With PET-MAD-S 1.6+D3(BJ) (machine-learned potential), we obtain for CsSnGaF6 (space group P1) (ε = -3.6% along [001], all other strain components zero) a strain energy of 1.539 meV atom⁻¹ and a uniaxial stress (tension positive) of -0.808 GPa.
Calculations on SrCa2SnO (space group P4/mmm) with DFT (LDA) yield a bulk elastic modulus of 63 GPa.
With DFT-r2SCAN, we obtain for HgZn3SeTe3 (space group R3m) (external pressure of 3 GPa) a minimum optical phonon frequency ω_min at the Γ point (imaginary modes negative) of 16.81 cm⁻¹.
With sX-LDA, we obtain for Cd2HgSe3 (space group P3m1) a calculated E_gap of 0.6 eV.
Calculations on K2AuBr2Cl2 (space group Cmmm) (-0.5% biaxial strain in the (001) plane) with r2SCAN+D4+SOC yield a volume per atom of 31 Å^3/atom.
With DFT-r2SCAN, we obtain for Ta2CrFe (space group Fm-3m) an a-axis length of 6.107 Å, a mass per unit volume of 13.70 g/cm3, a mean NN distance of 2.644 Å, a minimum first-shell distance around Ta of 2.644 Å and a longest Ta–X distance (X = first-shell neighbor) of 2.644 Å.
Calculations on vanadium dioxide(R) (ε_[110] = +1%, uniaxial) with PET-OMat-S (machine-learned potential) yield a strain energy of 1.279 meV atom⁻¹ and a uniaxial stress (tension positive) of 3.838 GPa.
With MACE-MPA-0 (machine-learned potential), we obtain for KH2PO3S (space group Cm) a volume per atom of 15 Å^3/atom. In experiments on it, the volume is 14.40 Å³/atom (293 K, diffraction).
With SevenNet-0 (machine-learned potential), we obtain for MgInBr2Cl (space group P4/mmm) (ε_[110] = +1%, uniaxial) a strain energy of 0.248 meV atom⁻¹ and a uniaxial stress (tension positive) of 0.278 GPa.
With PBEsol+DMFT, we obtain for L12 Mn3Pt (space group Pm-3m) (-1.2% uniaxial strain along [110]) a largest paramagnetic-state d-shell local moment at long times of 3.799 Bohr magnetons and a largest instantaneous d-electron local moment of 3.913 Bohr magnetons.
Calculations on MoNi2P2 (space group P-3m1) with WC yield a volume per atom of 13 Å^3/atom.
Calculations on YCoSi (space group P4/nmm) with WC yield an average DOS within approximately ±0.2 eV of the Fermi level of 0.947 states/eV per atom and a maximum spin magnetic moment on a single atom of 0.000 Bohr magnetons.
With DFT-r2SCAN, we obtain for Ba2Co3IrCu2 (space group Pm) an average DOS within approximately ±0.4 eV of the Fermi level of 0.599 states/eV per atom, a spin polarization around the Fermi energy of -28.75 %, a highest zone-center phonon frequency of the computed cell of 274.0 cm⁻¹, a maximum spin magnetic moment on a single atom of 1.802 Bohr magnetons and an energy relative to the composition-weighted average of BaIr2Cu and BaCo2Cu in their R3m forms of -40.86 meV atom⁻¹.
Calculations on Cs3Rb5Se4 (space group Pm) (keeping the Cs3Rb5Te4 lattice) with PET-OMAD-S (machine-learned potential) (remark: without LO-TO splitting) yield an ω_max(Γ) of 100 cm⁻¹.
With DFT-HSE06, we obtain for C14 Be2Mo an average DOS within approximately ±0.4 eV of the Fermi level of 0.218 states/eV per atom.
Calculations on Ga4Al4TeSe7 (space group P3m1) (+2% uniaxial strain along [11-20]) with PET-MAD-S 1.6+D3(BJ) (machine-learned potential) yield a strain energy of 2.583 meV atom⁻¹ and a uniaxial stress (tension positive) of 1.619 GPa.